DFT results

CaCrBr6 [R-3]
functional: PBEsol
elastic Debye temperature: 180.2 K

MnTiF6 [P-1]
functional: PBEsol
elastic Debye temperature: 329.1 K

SrCoIn [Pnma], in the unit cell of SrIrIn
functional: r²SCAN
elastic Debye temperature: 188.3 K

KHgN3O6 [R3]
functional: r²SCAN
elastic Debye temperature: 193.2 K

Cs2CeI6 [P-3m1]
functional: PBEsol
elastic Debye temperature: 84.31 K

Ti6MoCu [Pmmm]
functional: PBEsol
elastic Debye temperature: 388.9 K

MnCo2In [Fm-3m]
functional: r²SCAN
elastic Debye temperature: 387.8 K

BaCa3S4 [Cmmm]
functional: HSE06
elastic Debye temperature: 376.5 K

CsTl2TaSe4 [I-42m]
functional: r²SCAN
elastic Debye temperature: 103.6 K

SrSbO3 [C2/m]
functional: LDA
elastic Debye temperature: 380.2 K

Cd2MgS3 [Cc]
functional: r²SCAN
elastic Debye temperature: 250.3 K

TiRhCoTl [I-4m2]
functional: PET-OMat-S (machine-learned potential)
elastic Debye temperature: 249.4 K

CdCrRh4Ga2 [P4/mmm]
functional: r²SCAN
elastic Debye temperature: 376.7 K

La2HfSn2 [Immm]
functional: HSE06
elastic Debye temperature: 250.3 K

ordered Ba0.5Sr0.5Al2O4 [P-31m]
functional: PBEsol
elastic Debye temperature: 491.1 K

HfCd [P4/nmm]
functional: r²SCAN
elastic Debye temperature: 224.9 K

Ta2NbW5 [Cmmm]
functional: r²SCAN
elastic Debye temperature: 323.7 K

Sc2SbSe [Pmmn]
functional: PBEsol
elastic Debye temperature: 344.9 K

chalcopyrite AgAlSe2
functional: r²SCAN
elastic Debye temperature: 218.3 K

TaB2 [P6/mmm], in the unit cell of CrB2
functional: PBEsol
elastic Debye temperature: 877.7 K

AgCuAlInSe4 [I-4]
functional: r²SCAN
elastic Debye temperature: 226.6 K

Y2Zn2Cu [C2/m], in the unit cell of La2Zn2Cu
functional: r²SCAN
elastic Debye temperature: 231.2 K

ordered In0.5Al0.5WO4 [P-3m1]
functional: PBEsol
elastic Debye temperature: 286.3 K

TiIrGe [P-6m2]
functional: HSE06
elastic Debye temperature: 373.0 K
observed: TiIrGe (Pnma): Debye temperature = 399 K (polycrystal, calorimetric, T^3 term of low-temperature specific heat)